DFT results

We ran r2SCAN on Ti$_3$VAl$_2$N$_2$ (titanium vanadium aluminum nitride) [#156] and found that its volume is 12.7 A^3/atom.
We ran r2SCAN+rVV10 on Sc3Ir2Cu [Cmmm] and found that its volume is 16.5 A^3/atom.
When intermetallic NiV [#221] is calculated with vdW-DF2, the volume is 13.1 A^3/atom.
When InGa$_2$P$_3$ (indium gallium phosphide) [#25] is calculated with r2SCAN, the volume is 22.0 A^3/atom.
When intermetallic Ca$_2$AuZn$_3$ [#166] is calculated with HSE06, the volume is 20.7 A^3/atom.
When Mg$_2$CdZnO$_4$ (magnesium cadmium zinc oxide) [#8] (biaxially strained by +1% in the (001) plane) is calculated with PBEsol, the volume is 12.9 A^3/atom.
When unstrained Fe3Ge (P63/mmc) is measured, the volume is 12.21 Å³/atom (diffraction). We ran mBEEF on Fe3Ge [Pm-3m] (+1.6% biaxial strain in the (001) plane) and found that its volume is 12.1 A^3/atom.
When intermetallic TiNbAu [#129] (at p = 4 GPa) is calculated with r2SCAN, the volume is 16.8 A^3/atom.